Cl2 Zn1, 2D form by HSE06@PBE → calculated band gap 6.10 eV
wurtzite GaSb in P6₃mc by HSE06@PBE → calculated band gap 0.68 eV; vs observed: GaSb (P63mc): band gap 0.84 eV (nanostructure, monochromated valence EELS onset)